C6H5N3 (P21/m): theory against experiment

Volume. Calculations give 10.95 Å³/atom with r2SCAN meta-GGA and 9.7 Å³/atom with r2SCAN+rVV10. Experiment gives 10.31 Å³/atom (120 K, diffraction).